Formula, Space group, Case, Theory, Remark, Result, measured
GaLi5S4, "P21/m, monoclinic", "iodine on the sulfur site (I_S) (site 1 of 3), 1 in 16", BEEF-vdW, -, computed largest gap near E_F 2.043 eV; computed electronic gap between occupied and empty levels 0.314 eV, -
Mg4STe3, "Pmm2, orthorhombic", "neutral tellurium vacancy (V_Te) (site 1 of 2), 32-atom cell", mBEEF, -, computed largest gap near E_F 1.848 eV; computed electronic gap between occupied and empty levels 1.848 eV, -
AlGaMg3N4, "Cc, monoclinic", "neutral magnesium vacancy (V_Mg) (site 1 of 3), 36-atom cell", HSE06, doubtful: a label or description may not fit the structure that was computed, computed largest gap near E_F 2.652 eV; computed electronic gap between occupied and empty levels 0.000 eV; net spin magnetization integrated over the cell 2 μ_B; maximum spin magnetic moment on a single atom 0.247 μ_B, -
hexagonal GaS, -, "ruthenium on the sulfur site (Ru_S), 1 in 16", PBE0, "doubtful: the run may have ended in a false, metastable or unconverged electronic or spin state", computed largest gap near E_F 0.312 eV; computed electronic gap between occupied and empty levels 0.000 eV, undoped GaS (P63/mmc): band gap 2.5 eV
Cu2MgS4Si, "Pmn21, orthorhombic", "tungsten on the copper site (W_Cu), 1 in 8", HSE06, -, computed largest gap near E_F 1.028 eV; computed electronic gap between occupied and empty levels 1.013 eV; net spin magnetization integrated over the cell 1 μ_B; maximum spin magnetic moment on a single atom 0.556 μ_B, "undoped Cu2MgS4Si (orthorhombic, Pmn21): band gap 3.2 eV"
BeCd3Te4, "I-42m, tetragonal", "gold on the cadmium site (Au_Cd) (site 1 of 2), 1 in 15", r2SCANh, -, computed largest gap near E_F 1.405 eV; maximum spin magnetic moment on a single atom 0.171 μ_B, -
AgLaSeTe, "P21/c, monoclinic", "neutral tellurium-on-selenium antisite defect (Te_Se), 32-atom cell", GW (G0W0 from r2SCAN), -, computed largest gap near E_F 1.228 eV; computed electronic gap between occupied and empty levels 1.228 eV, -
I4K2Te, "I4/mmm, tetragonal", "bromine on the iodine site (Br_I), 1 in 16", N12-SX, -, computed largest gap near E_F 2.396 eV; computed electronic gap between occupied and empty levels 2.396 eV, -
Al5Ga3P8, "Amm2, orthorhombic", "neutral hydrogen interstitial defect (H_i), 32-atom cell", HSE06, -, computed largest gap near E_F 1.343 eV; computed electronic gap between occupied and empty levels 0.000 eV, -
Mg5O6Zn, "R3, rhombohedral", "silver on the magnesium site (Ag_Mg) (site 3 of 3), 1 in 20", HSE06, -, computed largest gap near E_F 2.037 eV; computed electronic gap between occupied and empty levels 1.678 eV; net spin magnetization integrated over the cell 1 μ_B; maximum spin magnetic moment on a single atom 0.434 μ_B, -
Al4In2PSb5, "P1, triclinic", "neutral indium-on-aluminum antisite defect (In_Al) (site 4 of 4), 24-atom cell", PBEsol, -, computed largest gap near E_F 0.331 eV; computed electronic gap between occupied and empty levels 0.331 eV, -
antifluorite CMg2, -, "gallium on the magnesium site (Ga_Mg), 1 in 16", optB88-vdW, -, computed largest gap near E_F 0.767 eV; computed electronic gap between occupied and empty levels 0.000 eV, -
H6CdI2C2N2O2, "P-1, triclinic", "germanium on the carbon site (Ge_C), 1 in 4", HSE06+D3(BJ), -, computed largest gap near E_F 4.207 eV; computed electronic gap between occupied and empty levels 4.207 eV, -
gamma-Ge3N4, -, "sodium on the germanium site (Na_Ge) (6-fold site), 1 in 12", PBEsol, "doubtful: the moment doesn't fit the electron count, so bands are partly filled on this k-mesh", computed largest gap near E_F 0.996 eV; computed electronic gap between occupied and empty levels 0.000 eV, -
PdPbF6, R-3m, "neutral H interstitial, 32-atom cell", HSE06, "doubtful: a hybrid seldom loses a moment, so this one has probably kept a false state from its start", computed largest gap near E_F 2.001 eV; computed electronic gap between occupied and empty levels 0.000 eV; net spin magnetization integrated over the cell 0.000 μ_B; maximum spin magnetic moment on a single atom 0.000 μ_B, -
InO6Y3, "R-3, rhombohedral", "titanium on the yttrium site (Ti_Y), 1 in 12", r2SCAN, -, computed largest gap near E_F 3.345 eV; computed electronic gap between occupied and empty levels 0.835 eV, "Y1.5In0.5O3 (alloy, Ia-3): band gap 4.7 eV (film, UV-vis transmission)"
AlGa4Sb5, "Cm, monoclinic", -, PBE0, -, computed largest gap near E_F 1.667 eV; computed electronic gap between occupied and empty levels 1.667 eV, "Al0.2Ga0.8Sb (alloy, F-43m): band gap 0.94 eV (300 K, cast ingot, p-type 8.6e17 to 2.8e18 cm-3, optical)"
Al7P3As4, P1, -, HSE06, -, computed largest gap near E_F 2.114 eV; computed electronic gap between occupied and empty levels 2.114 eV, -
I4In2KNa, "P2/m, monoclinic", "neutral argon interstitial defect (Ar_i), 32-atom cell", r2SCAN, -, computed largest gap near E_F 2.379 eV; computed electronic gap between occupied and empty levels 2.379 eV, -
KLaS2, R-3m, "Bi substituting for La, 1 in 7", evGW@r2SCAN, -, computed largest gap near E_F 5.160 eV; computed electronic gap between occupied and empty levels 5.160 eV, "KLaS2 (R-3m): band gap 3.82 eV (doped, band edge in photoluminescence excitation)"
Br6MnNa2Pb, "R3, rhombohedral", "neutral bromine vacancy (V_Br) (site 2 of 2), 30-atom cell", HSE06, -, computed largest gap near E_F 2.198 eV; computed electronic gap between occupied and empty levels 1.315 eV; net spin magnetization integrated over the cell 14 μ_B; maximum spin magnetic moment on a single atom 4.654 μ_B, -
AtCuO2Sr2, "R-3m, rhombohedral", -, HSE06, -, computed largest gap near E_F 3.197 eV; computed electronic gap between occupied and empty levels 3.197 eV, -
monoclinic CaGe2O5, -, "boron on the germanium site (B_Ge) (4-fold site), 1 in 8", r2SCANh, doubtful: the cell isn't fully relaxed, computed largest gap near E_F 3.257 eV; computed electronic gap between occupied and empty levels 1.232 eV; net spin magnetization integrated over the cell 1 μ_B; maximum spin magnetic moment on a single atom 0.519 μ_B, -
As2CsLi4Rb, "Pmm2, orthorhombic", "zinc on the lithium site (Zn_Li) (site 1 of 2), 1 in 16", HSE06, -, computed largest gap near E_F 1.016 eV; computed electronic gap between occupied and empty levels 0.000 eV, -
N7Sc6Y, "Immm, orthorhombic", -, HISS, -, computed largest gap near E_F 1.460 eV; computed electronic gap between occupied and empty levels 1.460 eV, -
AgFeO8S2, "C2/m, monoclinic", "titanium on the iron site (Ti_Fe), 1 in 4", r2SCAN, not the ground state; doubtful, computed largest gap near E_F 0.924 eV; computed electronic gap between occupied and empty levels 0.000 eV, -
AsF6H2LiO, "Imma, orthorhombic", -, DD-RSH-CAM, -, computed largest gap near E_F 12.16 eV; computed electronic gap between occupied and empty levels 12.16 eV, -
InSiTe3, P-31m, "Zn substituting for In, 1 in 6", HSE06+D3(BJ), "doubtful: the run may have ended in a false, metastable or unconverged electronic or spin state", computed largest gap near E_F 0.816 eV, -
CsI3Yb, "Pnma, orthorhombic", -, HSE06, doubtful, computed largest gap near E_F 3.370 eV; computed electronic gap between occupied and empty levels 3.370 eV, -
alpha-Mg3N2, -, -, mBJ, -, computed largest gap near E_F 2.962 eV; computed electronic gap between occupied and empty levels 2.962 eV, band gap 2.8 eV
Hf3PtSe8, "P-3m1, trigonal", "neutral platinum-on-selenium antisite defect (Pt_Se) (site 4 of 4), 48-atom cell", HSE06+D3(BJ), -, computed largest gap near E_F 0.662 eV; computed electronic gap between occupied and empty levels 0.662 eV, -
LiAg3Cl4, I-42m, "S substituting for Cl, 25% S", optB88-vdW, -, computed largest gap near E_F 2.056 eV; computed electronic gap between occupied and empty levels 0.000 eV, -